Simulation summary

Within r²SCAN, BaCa5Zn6 (Cmmm) is found to have an interband ε2 (3 eV) of 5.1 and an interband ε2 (5 eV) of 3.3.
MgIn3Ga2 (C2/m) was studied in r²SCAN, where its electrons per atom (filled shells, In 5s) equals 1.3, its band centre from the Fermi level (filled shells, In 5s) equals -4.74 eV, its electrons per atom (filled shells, In 5p) equals 1.8, its band centre from the Fermi level (filled shells, In 5p) equals -3.40 eV, its electrons per atom (filled shells, Ga 4s) equals 1.2 and its band centre from the Fermi level (filled shells, Ga 4s) equals -6.13 eV.
Within r²SCAN, Pd2PtZn6 (C2/c) is found to have a states at the Fermi level per eV per atom of its element (Pd 4d) of 0.13, a states at the Fermi level per eV per atom of its element (Pt 5d) of 0.16 and a states at the Fermi level per eV per atom of its element (Zn 3d) of 0.005.
Y3Ag4Ga2 (C2/m) was studied in r²SCAN, where its states at the Fermi level equals 0.58 per eV per atom.
BiS2 (C2/m) was studied in r2SCAN+rVV10, where its shear modulus equals 20.6 GPa, its Young's modulus equals 52.4 GPa, its Poisson ratio equals 0.27, its density equals 6.29 g/cm³, its hydrostatic bulk modulus equals 33.0 GPa and its universal anisotropy index equals 2.4. Measurements on it find a bulk modulus of 35.5 GPa (monoclinic high-pressure phase, powder XRD in diamond anvil cell).
SrAu3Zn (I4mm) was studied in r²SCAN, where its interband ε2 (0.5 eV) equals 46, its interband ε2 (0.75 eV) equals 33, its interband ε2 (1 eV) equals 22, its interband ε2 (1.25 eV) equals 27, its interband ε2 (1.5 eV) equals 26 and its interband ε2 (2 eV) equals 16.
Within r²SCAN, Y2Au4AlSi3 (P-4m2) is found to have a states at the Fermi level per eV per atom of its element (Y 4d) of 0.36, a states at the Fermi level per eV per atom of its element (Au 5d) of 0.072, a states at the Fermi level per eV per atom of its element (Al 3p) of 0.22 and a states at the Fermi level per eV per atom of its element (Si 3p) of 0.24.
Pb2Cd3(SeO3)4I2 (P2/c) was studied in r²SCAN, where its bulk over shear modulus equals 1.96, its longitudinal sound speed equals 3.02 km/s, its transverse sound speed equals 1.67 km/s, its mean sound speed equals 1.86 km/s, its Debye temperature equals 206 K and its minimum lattice thermal conductivity equals 0.49 W/(m K).